formula; symmetry; system; method; remark; result; expt.
Zr2PdAl; P4/mmm; (110) surface, 10.6 Å film; DFT-PBEsol; -; mean density of states in a window of roughly ±0.2 eV centred on EF 0.798 states/eV per atom; -
cubic CoFe15; Pm-3m; -; PBEsol+DMFT; -; "largest long-lived d-shell local moment in the paramagnetic state 1.764 Bohr magnetons; largest instantaneous d-electron local moment 2.329 Bohr magnetons"; -
monoclinic CdSeTe5Zn5; Cm; neutral V_Te (site 2 of 5), 36 atoms per supercell, pure elements as reference; WC; doubtful: it includes the strain energy of another functional's geometry; ΔEf 2.8 eV; -
trigonal CSnTaZr(10-10) surface; P-3m1; film thickness 11.4 Å; vdW-DF-C09; doubtful: it includes the strain energy of another functional's geometry; γ_surf 2.8 J/m^2; -
zinc-blende aluminium arsenide; F-43m; Cu_Al, 1/16 substitution; DFT-HSE06; -; "computed maximum bandgap in the neighbourhood of the Fermi energy 1.679 eV; computed energy gap between occupied and unoccupied states 0.000 eV"; undoped AlAs (zincblende, F-43m): band gap 2.15 eV (300 K, indirect)
rock-salt InP; Fm-3m; Ir substituting for In, 6.25% Ir; DFT-HSE06; -; mean density of states in a window of roughly ±0.4 eV centred on EF 0.340 states/eV per atom; -
tetragonal CuPd3Pt2; P4/mmm; -; EAM (force field); -; bulk elastic modulus 200 GPa; -
La3GeN; C2/m; neutral La vacancy (14-fold site), 30-atom cell, from the pure elements; r²SCAN+SOC; doubtful: it includes the strain energy of another functional's geometry; ΔEf 1.1 eV; -
monoclinic S2Se2V3; Cm; -; DFT-HSE06; doubtful: the cells may be in different spin or electronic states, so their differences needn't come from the stated change; maximum local spin moment 2.107 Bohr magnetons; -
hexagonal AlGaN3Sc; P6_3mc; C_N (next to 3 Al and 1 Sc), 1/18 substitution; r²SCAN+D3(BJ); -; "total magnetization of the cell 1 Bohr magnetons; maximum local spin moment 0.521 Bohr magnetons"; -
MgSc14Hf; P4/mmm; neutral Sc vacancy (site 1 of 5), 32-atom cell, from the pure elements; PET-MAD-S 1.6 (machine-learned potential); -; ΔEf 1.4 eV; -
tetragonal PdRh2Sb; I4/mmm; Pt_Rh, 1/16 substitution; DFT-PBEsol; -; mean density of states in a window of roughly ±0.4 eV centred on EF 0.909 states/eV per atom; -
hexagonal Co3Ir(11-20) surface; P-6m2; film thickness 6.4 Å; DFT-HSE06; -; E_vac − EF 4.5 eV; -
rhombohedral gallium monosulfide; R-3m; Al_Ga, x_Al = 12.5%; r²SCAN+rVV10; -; "computed maximum bandgap in the neighbourhood of the Fermi energy 2.060 eV; computed energy gap between occupied and unoccupied states 2.060 eV"; GaS (3-layer polytype, R-3m): band gap 2.55 eV (film, room-temperature photoluminescence)
cubic AuMgPtSc; F-43m; -; DFT-PBEsol; -; formation energy from the elements -0.9 eV/atom; -
trigonal CGeHf3N; P-3m1; Si_Ge, 1/6 substitution; DFT-PBEsol; -; mean density of states in a window of roughly ±0.4 eV centred on EF 0.295 states/eV per atom; -